Calculated properties

tetragonal TaNb (space group P4/nmm, no. 129) by r2SCAN → D(E) averaged from about 0.2 eV below to about 0.2 eV above E_F 1.395 states/eV per atom
orthorhombic Hf3Ru2N5 (space group Immm, no. 71) by SevenNet-l3i5 (machine-learned potential) → lowest zone-center optical phonon frequency (negative if imaginary) -265.4 cm^-1
monoclinic Sb4P3I3 (space group Pm, no. 6), under 4 GPa pressure by r2SCAN → D(E) averaged from about 0.4 eV below to about 0.4 eV above E_F 0.220 states/eV per atom
trigonal LaLuO2S (space group P3m1, no. 156), -1.5% (0001) biaxial strain by PBE → V/N 21.7 Å³ per atom
tetragonal CoAg3Cu2 (space group P4mm, no. 99) by PET-OMat-S (machine-learned potential) → V/N 14.7 Å³ per atom
tetragonal ZrNbCN (space group P4/mmm, no. 123), uniaxial strain ∥ [001]: -1.5% by r2SCAN → lowest zone-center optical phonon frequency (negative if imaginary) 197.9 cm^-1
PbSnSSe (space group P4/mmm), +2% uniaxial strain along [110] by PET-OMat-S (machine-learned potential) (remark: without LO-TO splitting) → maximum zone-center phonon frequency (no LO-TO splitting) 95 cm^-1
WMoS3Se (space group P3m1), -0.75% biaxial strain in the (0001) plane by PBE+D3(BJ) → (0001) out-of-plane strain 0.268 %
hexagonal La2O3 (space group P-3m1) by r2SCAN → K_0 123 GPa; vs lab value: bulk modulus = 102 GPa (powder, high-pressure X-ray diffraction)
Bi2Sb2Se3Te3 (space group Pm), +4.5% shear strain between [100] and [010] by LDA → strain energy E_s 5.911 meV per atom, shear stress 1.433 GPa
orthorhombic SnGeO4 (space group Cmmm, no. 65) by PBE0@PBE → computed lowest direct band-gap energy E_dir 3.492 eV
Pb2ZrTiO6 (space group R3m) by PW91 (remark: doubtful: it includes the strain energy of another functional's geometry) → ΔE relative to I4mm 1.21 meV per atom
carbon, freestanding sheet, strained -1.2% along both in-plane axes by SCC-DFTB+LJ (tight binding) → strain energy E_s 13.60 meV per atom, average in-plane stress (tensile positive) -7.026 N/m
Ti2Fe4SnC (space group P4/mmm), -3.6% biaxial strain in the (100) plane by PBE (remark: doubtful: it includes the strain energy of another functional's geometry) → strain energy E_s 85.14 meV per atom
tetragonal Fe5Co3Mn2 (space group P4/mmm, no. 123) by PBEsol → formation energy from the elements 0.04 eV atom⁻¹
cubic perovskite potassium trifluoronickelate, +0.75% (001) biaxial strain by MACE-MPA-0 (machine-learned potential) (remark: not the ground state) → lowest zone-center optical phonon frequency (negative if imaginary) 127.1 cm^-1